First-principles data

Formula & Space group & Case & Theory & Average volume per atom [Å^3/atom] & expt. \\
\hline
LiC & Immm & (001) in-plane biaxial strain of +1.2% & DFT-PBEsol & 11.6 & unstrained LiC (Immm): volume 11.99 Å³/atom (diffraction) \\
Nb2CN & Pm & - & CHGNet 0.3.0 (machine-learned potential) & 11.3 & - \\